Simulation summary

PET-OMat-S (machine-learned potential) gives 2H-Ag a volume per atom of 17.9 Å³/atom. In the lab, it shows a volume of 17.81 Å³/atom (diffraction).
r2SCAN gives S_N (site 4 of 4) in ordered W0.375Mo0.625N (P-6m2) (12.5% S substitution) a lattice parameter a of 2.874 Å, a length of lattice vector c of 23.66 Å, a ⟨d⟩ from the doped site to its 6 NNs of 2.475 Å and a per-atom volume change ΔV/V_0 of 4.914 %.
r2SCAN gives Sr4InBi (P4mm) a volume per atom of 41.1 Å³/atom.
PET-MAD-S 1.6 (machine-learned potential) gives In6AsSb5 (P3m1) a C44 of 18.94 GPa, a ν_H of 0.293 and an estimated Vickers hardness (empirical correlation) of 3.279 GPa.
PBE gives YAl3N4 (Cmmm) a volume per atom of 10.1 Å³/atom.
optB88-vdW gives a two-dimensional structure of PtS2 (P-3m1) (4-layer stack) an energy of cleavage of 0.53 J m⁻².
PW91 predicts that Se_S⁰ in a sheet of B6C3SeS2 (36-site supercell) has a calculated largest spacing between adjacent energy levels near the Fermi level of 1.048 eV and a calculated E_LUMO − E_HOMO of 1.048 eV.
AM05 predicts that the (001) surface of rutile VO2 (P42/mnm) (4.2 Å film) has a calculated energy gap of 0.00 eV. In the lab, bulk VO2 (phase not stated) shows an optical gap of 0.6 eV (semiconducting low-temperature phase, approximate, gradual absorption edge, optical absorption).
PBE predicts that Pt_Mg⁰ in LiMgPt4 (P-6) (36-site supercell) has a N(E) within ~0.4 eV of E_F of 0.636 states/eV per atom.
PET-MAD-S 1.6 (machine-learned potential) predicts that the (001) face of epsilon-FeSi-type NiSi (4.5-Å-thick slab) has a γ_surf of 1.11 J m⁻².
r2SCAN gives GdPtBi (F-43m) a volume per atom of 25.6 Å³/atom.
PBE predicts that tetragonal Sr2NiWO6 (remark: not the ground state) has a lattice parameter a of 5.589 Å, a length of lattice vector c of 8.013 Å, a theoretical density of 6.817 g/cm³, a mean nearest-neighbor separation of 2.082 Å and a min. internuclear distance of 1.932 Å. As measured, it has a = 5.557, c = 7.913 Å (diffraction). As measured, Sr2NiWO6 (tetragonal double perovskite, I4/m) has a density of 6.97 g/cm³ (powder, nanostructure, 292 K, X-ray density, nanocrystalline, 49 nm crystallites, XRD Rietveld refinement).